compound & symmetry & case & experimental value & functional & remark & result \\
\hline
HfTi2VS8 & Pmmm & -1% biaxial strain in the (100) plane & - & PBE & doubtful: the average over energy may be far from the value at the Fermi level itself, and can even change the other way & DOS near EF (about ±0.4 eV) 0.379 states/eV per atom; degree of spin polarisation around EF 57.60 % \\
CrTiCN & Cm & +3.6% uniaxial strain along [010], other dimensions held & - & revPBE & - & DOS near EF (about ±0.4 eV) 0.255 states/eV per atom; highest spin moment of any atom 1.989 μ_B \\
FePt3 & P4/mmm & -0.8% uniaxial strain along [001] & unstrained FePt3 (Pm-3m): volume = 14.42 Å³/atom (diffraction) & MEAM (force field) & - & volume 14.2 Å^3/atom \\
Hf₅SiN₈ & R-3m & at 10 GPa & - & PBEsol & - & dilatation ΔV/V -3.985 % \\
ordered RuGe₀.₅Si₀.₅ & Pmn2₁ & - & - & PBEsol & - & enthalpy of formation -0.42 eV atom⁻¹ \\
Li2HfO3 & Immm & - & - & PBE & doubtful: it includes the strain energy of another functional's geometry & energy relative to the ordered C2/c structure 10.97 meV/atom \\
HfGeSi & Fdd2 & - & - & PET-MAD-S 1.6 (machine-learned potential) & without LO-TO splitting & maximum zone-center phonon frequency (no LO-TO splitting) 315 cm⁻¹ \\
CdHg₅Se₆ & P1 & - & - & SevenNet-0 (machine-learned potential) & - & enthalpy of formation -0.23 eV atom⁻¹ \\